trigonal Sr$_{2}$Pb$_{2}$Al$_{2}$O$_{7}$ (P$\bar{3}$m1) by HSE06 -> theoretical band gap 3.8 eV
trigonal ZnP$_{2}$S$_{3}$ (P3) by HSE06 -> theoretical band gap 3.3 eV
Hg3TiMoO2F8 (P1) by HSE06 -> theoretical band gap 3.3 eV
Cs3(PF6)2I (R-3c) by r2SCAN+rVV10 -> theoretical band gap 4.8 eV
cubic perovskite CsAuBr3 by r2SCAN+rVV10 -> theoretical band gap 0.0 eV [measured: CsAuBr3 (distorted perovskite, I4/mmm): optical gap 1.6 eV (optical reflectivity)]
rhombohedral RbKGe$_{2}$I$_{6}$ (R3) by HSE06 -> theoretical band gap 2.1 eV
BiBr (Cmcm) by r²SCAN -> theoretical band gap 0.0 eV [measured: BiBr (C2/m): band gap 0.22 eV (infrared absorption at room temperature)]
palmierite-type Ba3Nb2O8 (R-3m) by HSE06 -> theoretical band gap 6.1 eV
cubic KF$_{7}$ (I$\bar{4}$3m) by r²SCAN -> theoretical band gap 3.0 eV
SrP (P-62m) by HSE06 -> theoretical band gap 1.1 eV
orthorhombic lithium zinc vanadate (Cmcm) by HSE06 -> theoretical band gap 4.5 eV
rhombohedral CBrCl$_{3}$ (R3m) by HSE06 -> theoretical band gap 4.4 eV